Simulation summary

Compound	Symmetry	experiment	Functional	Average volume per atom [A^3/atom]
triclinic As6Br2CaHg3O18	#2	-	r²SCAN+rVV10	14.3
gamma-CuBr	F-43m	volume 23.03 Å³/atom (diffraction)	r²SCAN	22.6